Simulation summary

crystal; symmetry; functional; average volume per atom [Å^3/atom]; experiment
Y2Pt2O7; Fd-3m; r²SCAN; 12.0; -
FeAsS; P21/c; r²SCAN; 14.2; volume 14.62 Å³/atom (diffraction)
Sc6SbSe4; Cmcm; r²SCAN; 21.4; -
HfZrO4; P21; HSE06; 11.2; -
KAgSe; P4/nmm; r²SCAN+rVV10; 25.4; volume 25.84 Å³/atom (diffraction)
CuCdGaS3; I-42d; r²SCAN+rVV10; 20.4; -
NiO(OH); Cm; r²SCAN+U; 8.2; -
TbPtIn5; P4/mmm; r²SCAN; 23.3; -
Co2SiO4; Fd-3m; HSE06; 9.6; Co2SiO4 (Pnma): volume 10.51 Å³/atom (55 K, diffraction)
double perovskite Sr2CrSbO6; C2/m; r²SCAN+U; 12.2; -
Ba(H2Se)(SeH)2; Pmc21; r²SCAN+rVV10; 20.3; -
post-titanite CaGe2O5; -; r²SCAN; 10.8; CaGe2O5 (P1): volume 11.28 Å³/atom (diffraction)